| compound | space group | functional | remark | result | lab value |
|---|---|---|---|---|---|
| InHfTe2 | R3m | r²SCAN+rVV10 | - | mean net atomic charge of In from Bader analysis 0.40 e; mean net atomic charge of Hf from Bader analysis 1.69 e; mean net atomic charge of Te from Bader analysis -1.05 e | - |
| tetragonal FeNi9Si2 | #123 | r2SCAN | - | net magnetic moment μ 0.5 μB per atom | - |
| Sc6Ge2SbS3 | C2/m | r2SCAN | - | plasma frequency 3.15 eV; RMS Fermi velocity 5.79 ×10⁵ m/s; ρ_0λ product 30.0 ×10⁻¹⁶ Ω m²; lowest plasma frequency ω_p 2.80 eV; ħω_p (max) 3.46 eV; resistivity–mean free path product along the best axis 25.7 ×10⁻¹⁶ Ω m² | - |
| orthorhombic BaSr6Mg | #38 | r2SCAN | - | net magnetic moment μ 0.0 μB per atom | - |
| skutterudite BaFe4Sb12 | - | r2SCAN | - | Sb 5p orbital occupancy per atom 3.4; mean energy of the filled antimony 5p states measured from the Fermi level -3.11 eV | - |
| hexagonal Y3Mg3RhPdCu | #174 | r2SCAN | metallic, and in good metals electrons carry most of the heat | Pugh's ratio B/G 3.29; P-wave velocity V_P 4.40 km/s; shear sound velocity 2.05 km/s; average sound velocity 2.30 km/s; Debye characteristic temperature 248 K; minimum lattice thermal conductivity 0.62 W/m-K | - |
| orthorhombic RbBe2B2O4(BO3) | #31 | r2SCAN | - | distance between the nearest boron and oxygen atoms 1.32 angstrom; distance between the nearest beryllium and oxygen atoms 1.57 angstrom; distance between the nearest rubidium and oxygen atoms 2.81 angstrom | - |
| K2LaBiO4 | P2/m | r2SCAN | - | hole effective mass at 2 degrees from the crystallographic a direction 0.59 m0; effective mass of holes in the b direction 1.9 m0; hole effective mass at 2° from the normal to the ab plane 6.9 m0 | - |
| tetragonal Cu3AlSe4 | #121 | r2SCAN | - | Re(ε) at 633 nm 0.38; absorptive part ε_2 of the complex permittivity for 633 nm light 0.72 | - |
| orthorhombic La3RuC3 | #63 | r2SCAN | - | La-5d N(E_F) per eV per La atom 0.53; La-4f N(E_F) per eV per La atom 0.088; Ru-4d N(E_F) per eV per Ru atom 0.96; C-2p N(E_F) per eV per C atom 0.29 | - |
| La8PdIn2 | Immm | r2SCAN | - | spectral extent of optical hyperbolicity 0.00 eV; mean imaginary dielectric constant ε₂ due to interband transitions at wavelengths of 800 to 2500 nm 48 | - |
| cubic K4SrU3O12 | #229 | HSE06 | - | calculated bandgap energy 4.0 eV | - |
| orthorhombic Nb14WPd | #65 | r2SCAN | - | enthalpy of formation 0.0 eV atom⁻¹ | - |
| tetragonal Tl2PbCl2F2 | #139 | r²SCAN+rVV10 | - | atomic volume 26 Å³ per atom | - |
| orthorhombic Pd7Au3Zn2 | #69 | r2SCAN | - | plasma frequency 4.85 eV; RMS Fermi velocity 4.90 ×10⁵ m/s; ρ_0λ product 11.8 ×10⁻¹⁶ Ω m²; lowest plasma frequency ω_p 4.74 eV; ħω_p (max) 4.97 eV; resistivity–mean free path product along the best axis 11.2 ×10⁻¹⁶ Ω m² | - |
| rhombohedral AcCr4Se8 | #166 | r²SCAN+SOC | - | MAE density -1.94 MJ/m³; magnetocrystalline energy -0.99 meV per magnetic atom; spin magnetisation 0.40 T | - |
| monoclinic CuGe2P3 | #9 | r2SCAN | - | compression modulus 90 GPa | CuGe2P3 (alloy, F-43m): bulk modulus 86.7 GPa |
| trigonal Sc3Au4Zn2Ga2 | #164 | r2SCAN | - | avg. Bader vol. (Sc) 11.4 Å³; avg. Bader vol. (Au) 26.8 Å³; avg. Bader vol. (Zn) 16.2 Å³; avg. Bader vol. (Ga) 15.9 Å³ | - |
| NaLa2InS5 | Cmc21 | r2SCAN | - | energy above the hull (EAH) 38 meV/atom; cohesive energy per atom 4.75 eV atom⁻¹; ρ 4.57 g/cm^3 | - |
| tetragonal La2NiPtN | #123 | r2SCAN | - | wavelength of the dip in reflectivity 420 nm; reflectivity at the dip 37 % | - |
| tetragonal Sc2RuGe | #123 | r2SCAN | - | imaginary part of the interband dielectric function at 0.5 eV 4.9; imaginary part of the interband dielectric function at 0.75 eV 28; imaginary part of the interband dielectric function at 1 eV 36; imaginary part of the interband dielectric function at 1.25 eV 41; imaginary part of the interband dielectric function at 1.5 eV 34; imaginary part of the interband dielectric function at 2 eV 22 | - |
| monoclinic La3Cu4Ga2 | #12 | r2SCAN | - | ρλ along the worst axis 26.1 ×10⁻¹⁶ Ω m² | - |
| orthorhombic CoNiGe2 | #26 | r2SCAN | - | Ge 4p orbital occupancy per atom 2.8; mean energy of the filled germanium 4p states measured from the Fermi level -3.93 eV | - |
| orthorhombic YCoIn2 | #63 | r2SCAN | - | Y 4d orbital occupancy per atom 2.1; mean energy of the filled yttrium 4d states measured from the Fermi level -2.05 eV; Co 3d orbital occupancy per atom 7.8; mean energy of the filled cobalt 3d states measured from the Fermi level -2.00 eV; In 5s orbital occupancy per atom 1.1; mean energy of the filled indium 5s states measured from the Fermi level -5.91 eV | - |